HfFeGa5 (P4/mmm), -2.4% uniaxial strain along [100] by DFT-PBEsol -> volume 15.3 Å³/atom
MgTiAg<sub>4</sub> (#65) by DFT-PBEsol -> volume 16.7 Å³/atom
NaMg<sub>2</sub>InSe<sub>3</sub>S (#8) by PET-OMAD-S (machine-learned potential) -> volume 27.1 Å³/atom
Nb<sub>3</sub>Au<sub>2</sub> (#139), under uniaxial strain of -1.5% in the [100] direction by DFT-PBEsol -> volume 17.2 Å³/atom; vs observed: unstrained Nb3Au2 (I4/mmm): volume 17.34 Å³/atom (diffraction)
MgTe (#216) by DFT-PBEsol -> volume 33.4 Å³/atom; vs observed: MgTe (P63mc): volume 33.00 Å³/atom (diffraction)
TiMo3S6Te2 (P3m1), +3% biaxial strain in the (0001) plane by r²SCAN+D3(BJ) -> volume 20.9 Å³/atom
SrPd<sub>2</sub>Zn (#166) by r²SCAN+SOC -> volume 21.7 Å³/atom
WMn<sub>2</sub> (#227) by DFT-HSE06 -> volume 11.9 Å³/atom
spinel MgGa2O4 (Fd-3m) by DFT-PBEsol -> volume 10.5 Å³/atom
Ta3V (P2/m) by DFT-PBEsol -> volume 16.6 Å³/atom
TiMo7 (P4/mmm) by r²SCAN+rVV10 -> volume 15.5 Å³/atom
In5N4P (R3m), at 10 GPa by WC -> volume 16.3 Å³/atom
CuF<sub>3</sub> (#167), +1.2% biaxial strain parallel to (10-10) by WC -> volume 11.1 Å³/atom
half-Heusler ZrRhBi, -1% biaxial strain parallel to (001) by DFT-PBEsol -> volume 21.2 Å³/atom
PbSn<sub>2</sub>ZnS<sub>4</sub> (#8), +1.5% biaxial strain parallel to (100) by HSEsol -> volume 24.7 Å³/atom
Li<sub>2</sub>MgH<sub>4</sub> (#139) by r²SCAN-L -> volume 10.1 Å³/atom
MnSi (#221) by DFT (LDA) -> volume 10.3 Å³/atom; vs observed: MnSi (P213): volume 11.84 Å³/atom (diffraction)
YTiRh<sub>2</sub> (#123) by HSE12s -> volume 17.0 Å³/atom
ordered Cd<sub>0.25</sub>Hg<sub>0.5</sub>Zn<sub>0.25</sub>S (#121) by DFT-PBEsol -> volume 23.5 Å³/atom
ordered Cd<sub>0.25</sub>Hg<sub>0.75</sub>Se<sub>0.5</sub>Te<sub>0.5</sub> (#35) by PET-OMat-S (machine-learned potential) -> volume 33.7 Å³/atom
IrSn<sub>2</sub> (#225) by DFT-PBEsol -> volume 21.3 Å³/atom; vs observed: volume 21.22 Å³/atom (diffraction)
GeS<sub>2</sub> (#4) by DFT-PBEsol -> volume 24.3 Å³/atom; vs observed: GeS2 (I-42d): volume 22.88 Å³/atom (diffraction)
Au<sub>3</sub>Ni<sub>2</sub>In (#187) by DFT-PBEsol -> volume 15.5 Å³/atom
Mg<sub>3</sub>Hf<sub>4</sub>Zr<sub>2</sub> (#2), at p = 4 GPa by DFT-HSE06 -> volume 22.0 Å³/atom